First-principles data

compound & space group & system & method & remark & result & measured \\
\hline
AlNO₄ & P3₂21 & - & SevenNet-l3i5+D3(BJ) (machine-learned potential) & - & bulk modulus B_0 74 GPa & - \\
MgZn₂S₂Se & P3m1 & - & DFT-PBE & - & volume per atom 22.3 A^3/atom & - \\
CsSnBr₂I & Amm2 & -2% uniaxial strain along [001] & PBE+D3(BJ) & - & strain energy per atom 1.261 meV/atom; tension-positive uniaxial stress -0.486 GPa & - \\
manganese selenide (MnSe) & Fm3̄m & - & DFT-PBEsol & not the ground state & single-crystal elastic constant C12 16.99 GPa; single-crystal elastic constant C44 27.70 GPa; maximum atom-resolved spin moment 3.964 μB; polycrystalline Poisson's ratio ν (Hill average) 0.226; polycrystalline longitudinal sound velocity 4.143 km s⁻¹; isotropic aggregate V_S 2.464 km s⁻¹ & - \\
WMoAl10 & P312 & - & DFT-PBE & doubtful: it includes the strain energy of another functional's geometry & formation energy -0.19 eV atom⁻¹ & - \\
gallium aluminum phosphide (GaAlP₂) & P3m1 & - & DFT-PBE & - & lowest ω_opt(Γ) (< 0 if imaginary) 66.96 1/cm & - \\
PbCa3O4 & C2/m & - & DFT-PBEsol & doubtful & directional harmonic mean hole mass ⟨1/m_h*⟩⁻¹ 4.746 m_0 & - \\
In2TeS & Fmmm & +1% biaxial strain in the (001) plane, other dimensions held & MACE-MPA-0 (machine-learned potential) & - & strain energy per atom 1.273 meV/atom; mean biaxial stress (tension positive) 0.639 GPa & - \\
MgCu2SnTe4 & I-4 & - & DFT-PBEsol & - & volume per atom 29.2 A^3/atom & - \\
coesite (SiO₂) & C2/c & - & MACE-MPA-0 (machine-learned potential) & - & volume per atom 11.9 A^3/atom & volume 11.39 Å³/atom (diffraction) \\
PdAu₄Cu₃Sn₄ intermetallic & C2/m & - & DFT-PBEsol & - & formation energy -0.14 eV atom⁻¹ & - \\
niobium phosphide (NbP) & I4₁md & - & DFT-r2SCAN & - & volume per atom 16.1 A^3/atom & - \\
hafnium tin selenide (HfSnSe₄) & P3̄m1 & - & DFT-PBE & - & calculated energy gap 0.28 eV & - \\
CaBiO3 & P21/c & - & DFT-PBEsol & doubtful & directional harmonic mean hole mass ⟨1/m_h*⟩⁻¹ 1.201 m_0 & - \\
calcium cadmium zinc oxide (CaCd₂ZnO₄) & Pm & Pm order with 62% unlike pairs & MACE-MPA-0 (machine-learned potential) & - & energy difference ΔE with respect to the Pm arrangement having 46% dissimilar-atom pairs 3.439 meV/atom & - \\
monoclinic AlNbO₄ & - & +2.4% uniaxial strain along [100] & HSE06@PBE & - & calculated energy gap 5.61 eV & - \\